| formula | symmetry | case | method | remark | ρ(300 K) [uOhm cm] | expt. |
|---|---|---|---|---|---|---|
| Zr2Ni | I4/mcm | - | PBEsol | - | 65.7 | - |
| cubic Laves phase LaPt2 | - | - | PBEsol | - | 27.7 | - |
| cubic zirconium nitride | Fm-3m | on the lattice of ZrC | r2SCAN | - | 22.8 | unstrained ZrN (Fm-3m): resistivity = 21.1 μΩ cm (298 K) |
| ZrHfCN | P4/mmm | on the lattice of TiHfCN | PBEsol | - | 8.5 | - |
| B2 rhodium aluminide | Pm-3m | - | r2SCAN | - | 4.2 | - |
| hexagonal W2CSi | P-6m2 | - | PBEsol | - | 18.2 | - |
| hcp hafnium | - | -2% biaxial strain in the (0001) plane | PBEsol | - | 31.8 | unstrained Hf (hcp, P63/mmc): resistivity = 35.1 μΩ cm (293 K) |
| CsCl-type cobalt aluminide | - | - | r2SCAN | - | 3.5 | resistivity = 16.6 μΩ cm |
| tetragonal RhPtNiAl3 | P4mm | - | r2SCAN | - | 12.8 | - |
| monoclinic sodium | C2/m | - | r2SCAN | - | 3.0 | Na (bcc, Im-3m): resistivity = 4.7 μΩ cm (293 K) |
| rutile rhodium dioxide | - | at 3 GPa | PBEsol | - | 9.9 | RhO2 (P42/mnm): resistivity = 80 μΩ cm (film, 295 K) |
| AlB2-type lutetium diboride | P6/mmm | - | PBEsol | doubtful | 9.6 | - |